{"formula": "CoNi2Cu2", "sg": "R3m, no. 160", "case": "+0.5% (0001) biaxial strain", "xc": "DFT (PBE)", "density of states within about 0.2 eV of the Fermi level [states/eV per atom]": 0.987, "spin polarisation near the Fermi level [%]": -62.01, "largest spin moment on one atom [μB]": 1.661, "energy relative to the unstrained cell [meV/atom]": 0.652, "mean in-plane stress, positive in tension [GPa]": 1.789}
{"formula": "TiReSe4", "sg": "P-6m2, no. 187", "case": "at 1.5 GPa", "xc": "DFT-LDA", "density of states within about 0.2 eV of the Fermi level [states/eV per atom]": 0.778, "largest spin moment on one atom [μB]": 0.000}
{"formula": "In2Al2P3Sb", "sg": "Cmm2, no. 35", "case": "Cmm2 ordering", "xc": "DFT (PBEsol)", "volume [Å³/atom]": 25}
{"formula": "wurtzite SiGe", "sg": "P63mc", "case": "+1.2% uniaxial strain along [11-20]", "xc": "DFT (PBEsol)", "volume [Å³/atom]": 22}
{"formula": "Ti3MoAl8", "sg": "Imm2", "case": "+3% biaxial strain in the (001) plane", "xc": "EAM (force field)", "volume [Å³/atom]": 18}
{"formula": "Ti3Co3Ge2Si", "sg": "P-6, no. 174", "case": "[1-100] axis strained uniaxially by +2.4%", "xc": "MACE-MPA-0 (machine-learned potential)", "volume [Å³/atom]": 14}
{"formula": "orthorhombic CaCl2", "sg": "Pnnm, no. 58", "case": "+2% (100) biaxial strain", "xc": "DFT (PBEsol)", "volume [Å³/atom]": 28, "experiment": "unstrained CaCl2 (Pnnm): volume = 28.09 Å³/atom (diffraction)"}
{"formula": "Mn2ZnS3", "sg": "C2/m, no. 12", "case": "C2/m ordering", "xc": "DFT (PBEsol)", "remark": "not the ground state", "density [g/cm³]": 4.785, "mean distance to the nearest neighbour [Å]": 2.495, "lattice constant a [Å]": 6.118, "lattice constant b [Å]": 10.59, "lattice constant c [Å]": 6.165, "β of the conventional cell [°]": 109.4}
{"formula": "InBNSb", "sg": "P3m1, no. 156", "xc": "r2SCAN+rVV10", "remark": "doubtful: it includes the strain energy of another functional's geometry", "formation energy [eV/atom]": 0.6}
{"formula": "SiC3", "sg": "Imm2, no. 44", "xc": "HSE06@PBE", "calculated smallest direct gap [eV]": 2.116}
{"formula": "C36 TiCo2", "sg": "P63/mmc, no. 194", "case": "[0001] axis strained uniaxially by -1%", "xc": "DFT (PBEsol)", "net magnetic moment [μB/atom]": 0.2}
{"formula": "SnGe", "sg": "I-4m2, no. 119", "case": "+0.5% (110) biaxial strain", "xc": "DFT (PBE)", "lattice constant a [Å]": 5.560, "lattice constant c [Å]": 3.096, "density [g/cm³]": 6.639, "mean distance to the nearest neighbour [Å]": 2.886, "shortest distance from Ge to its first shell of neighbours [Å]": 2.886, "longest distance from Ge to its first shell of neighbours [Å]": 3.096}
{"formula": "ZnO", "sg": "R-3m", "case": "on the lattice of NiO", "xc": "DFT (PBEsol)", "bulk modulus [GPa]": 301, "experiment": "unstrained ZnO (wurtzite, P63mc): bulk modulus = 139 GPa (low-temperature limit)"}
{"formula": "In3AuP4", "sg": "Pmmm, no. 47", "xc": "RPBE", "density of states within about 0.2 eV of the Fermi level [states/eV per atom]": 0.361}
{"formula": "TaGeSi", "sg": "I4mm, no. 107", "xc": "DFT (PBEsol)", "formation energy [eV/atom]": -0.4}
{"formula": "W2Se3S", "sg": "Cm, no. 8", "case": "+1.5% (100) biaxial strain", "xc": "optB88-vdW", "volume [Å³/atom]": 21}